Calculations on VOF2 in Imm2 (spins up-up-down-down) with LDA+U yield a magnetic moment per atom of 0.00 μB/atom.

Calculations on Ta$_{2}$TiSe$_{4}$ in C2/m, monoclinic with BLYP yield a magnetic moment per atom of 0.18 μB/atom.

Calculations on AuFe$_{4}$Mo in F$\bar{4}$3m, cubic (-1% isotropic strain within the (001) plane) with DFT (r2SCAN) (remark: doubtful) yield a magnetic moment per atom of 1.35 μB/atom.

With DFT (r2SCAN), we obtain for Mn2Ru5RhGa4 in Cm (+3% biaxial strain in the (010) plane) (remark: not the ground state) a magnetic moment per atom of 0.48 μB/atom.

Calculations on Cr4ZrSe8 in P-3m1 (+0.75% biaxial strain in the (0001) plane) with DFT-PBEsol yield a magnetic moment per atom of 0.83 μB/atom.

Calculations on Mg$_{3}$CuO$_{4}$ in R$\bar{3}$m, rhombohedral (keeping the CdMg$_{3}$O$_{4}$ lattice) with hybrid DFT (HSE06) yield a magnetic moment per atom of 0.12 μB/atom.

With hybrid DFT (HSE06), we obtain for CrZrP in Pnma, orthorhombic a magnetic moment per atom of 0.00 μB/atom.

Calculations on CuFe$_{4}$Hf in F$\bar{4}$3m, cubic with hybrid DFT (HSE06) yield a magnetic moment per atom of 1.64 μB/atom.

With DFT-PBEsol, we obtain for CsHoSe$_{2}$ in R$\bar{3}$m, rhombohedral a magnetic moment per atom of 1.00 μB/atom.

With r²SCAN+rVV10, we obtain for Hf2ZrVN4 in Pmmm a magnetic moment per atom of 0.27 μB/atom.

With LDA+U, we obtain for TlMnF$_{3}$ (thallium manganese trifluoride) in Pm$\bar{3}$m, cubic (+2% uniaxial deformation along [001]) a magnetic moment per atom of 0.00 μB/atom.

Calculations on Ni$_{2}$Co$_{3}$Mn$_{3}$ in Immm, orthorhombic (+1% isotropic strain within the (100) plane) with hybrid DFT (HSE06) yield a magnetic moment per atom of 2.22 μB/atom.

With DFT (r2SCAN), we obtain for MnGdSi in P4/nmm, tetragonal (-1% isotropic strain within the (100) plane) a magnetic moment per atom of 3.22 μB/atom. In the lab, unstrained MnGdSi (P4/nmm) shows a saturation moment per atom of 1.667 μB (magnetisation).

With DFT-PBEsol, we obtain for Ni5Al in Pmmn a magnetic moment per atom of 0.18 μB/atom.

With DFT (r2SCAN), we obtain for GdAsO4 in I41/a (on the lattice of GdTaO4) a magnetic moment per atom of 1.17 μB/atom.

With hybrid DFT (HSE06), we obtain for Co6Sn5Al in Cmmm (+2.4% biaxial strain in the (010) plane) a magnetic moment per atom of 0.48 μB/atom.